At the r2SCAN+U level, nickel manganese osmium oxide (NiMn₂OsO₆) [P1, No. 1] shows a mass per unit volume of 7.11 g/cm^3. According to r2SCAN+U, orthorhombic BiMnO₃ has a max. atomic moment of 3.41 Bohr magnetons, a μ0M of 0.77 T and a magnetic energy difference ΔE = E_other − EFM (lowest-energy other order) of 22.3 meV per magnetic atom. Measurements on BiMnO3 (monoclinic distorted perovskite, C2/c) find a saturation moment per atom of 0.72 μB (ceramic, 5 K, magnetometry). Measurements on BiMnO3 (monoclinic perovskite, C2) find an ordered moment of 3.2 μB (for Mn, 20 K, neutron powder diffraction). At the r2SCAN+U level, LiTiO2 [Fddd] shows a calculated min. direct gap of 0.26 eV. At the r2SCAN+U level, sodium nickel oxide (Na₂Ni₃O₆) [C2/m, No. 12] shows a ΔHf of -1.23 eV/atom. At the r²SCAN level, CaP₂N₄ [Ama2, No. 40] shows a ΔHf of -1.04 eV/atom. At the r²SCAN level, intermetallic TaVOs [I4mm, No. 107] shows a mass per unit volume of 15.58 g/cm^3, a cohesive energy of 7.27 eV/atom and a total DOS at the Fermi energy of 0.62 per eV per atom. At the r²SCAN level, gadolinium tungsten boride (GdWB₃) [P2₁/m, No. 11] shows a max. atomic moment of 7.03 Bohr magnetons, a μ0M of 0.00 T, a magnitude of the spin polarisation P at the Fermi energy of 0.0 % and a magnetic energy difference ΔE = E_other − EFM (lowest-energy other order) of -10 meV per magnetic atom. According to HSE06, PdF2 [Pbca] has a calculated min. direct gap of 3.42 eV and a mass per unit volume of 5.43 g/cm^3. As measured, PdF2 (phase not stated) has a density of 5.8 g/cm³ (293 K). At the r2SCAN+rVV10 level, cesium lead arsenide (CsPbAs) [P6₃mc, No. 186] shows a net spin moment of 0.00 μB per atom. At the r²SCAN level, KLi2P2 [I4/mmm] shows a net spin moment of 0.00 μB per atom. According to r2SCAN+rVV10, barium palladium oxide (BaPd₃O₆) [C2/m, No. 12] has a mean atomic volume of 15.2 Å3/atom. At the r²SCAN level, Sc2Ti2MnRh5 [R-3m] shows a mass per unit volume of 8.16 g/cm^3, a decomposition energy (negative if stable) of 19 meV/atom, a cohesive energy of 5.66 eV/atom and a total DOS at the Fermi energy of 0.54 per eV per atom. At the GGA-PBE level, silver mercury fluoride (AgHgF₇) [Imma, No. 74] shows a mass per unit volume of 4.19 g/cm^3, a decomposition energy (negative if stable) of -19 meV/atom and a cohesive energy of 2.16 eV/atom. At the r²SCAN level, sodium vanadium tungsten oxide (NaVW₂O₈) [P2, No. 3] shows a net spin moment of 0.00 μB per atom. According to HSE06, Hg₂MnTeO₆ [R3̄, No. 148] has a calculated min. direct gap of 0.94 eV, a mass per unit volume of 9.07 g/cm^3 and a decomposition energy (negative if stable) of 52 meV/atom. According to HSE06, TlNO₃ [P3₁, No. 144] has a calculated min. direct gap of 4.55 eV. At the GGA-PBE level, tantalum rhenium phosphide (TaRe₂P₂) [Pmm2, No. 25] shows a mass per unit volume of 13.55 g/cm^3, a decomposition energy (negative if stable) of 285 meV/atom, a cohesive energy of 6.43 eV/atom and a total DOS at the Fermi energy of 0.52 per eV per atom. At the optB86b-vdW level, AuSe₂Cl [Cmcm, No. 63] shows a calculated E_gap of 0.00 eV. At the r2SCAN+rVV10 level, rock-salt BaO [Fm-3m] shows a mass per unit volume of 6.06 g/cm^3, a decomposition energy (negative if stable) of -513 meV/atom and a cohesive energy of 5.37 eV/atom. As measured, BaO (Fm-3m) has a density of 5.992 g/cm³ (rock salt, 298 K, X-ray density) and a cohesive energy of 5.09 eV per atom. At the r2SCAN+rVV10 level, Ba₂AgO₂Cl [R3̄m, No. 166] shows a net spin moment of 0.00 μB per atom. At the r2SCAN+U level, Fr₉Mn₂O₂F₉ [Cmcm, No. 63] shows a mean atomic volume of 25.6 Å3/atom. At the GGA-PBE level, Lu₃O₄I [R3̄m, No. 166] shows a ΔHf of -3.06 eV/atom. At the GGA-PBE level, potassium niobium oxide (KNbO₂) [P6₃/mmc, No. 194] shows a ΔHf of -2.08 eV/atom. According to r²SCAN, BaAlF5 [Immm] has a net spin moment of 0.00 μB per atom.